Computed values

Formula	Space group	System	lab value	Method	Cell volume per atom [Å³ per atom]
tetragonal GeS2	I-42d	-1.5% biaxial strain in the (110) plane	unstrained GeS2 (I-42d): volume = 22.88 Å³/atom (diffraction)	PBE+D3(BJ)	22.8
In4Ga2P3As3	Cm	-1% uniaxial strain along [001]	-	DFT (PBEsol)	24.8
monoclinic CdZn5S3Se3	Cm, #8	under biaxial strain of -0.5% in the (001) plane	-	DFT (PBEsol)	21.6
SrHfO3	Pnma	+1.2% biaxial strain in the (001) plane	-	PET-OMat-S (machine-learned potential)	14.1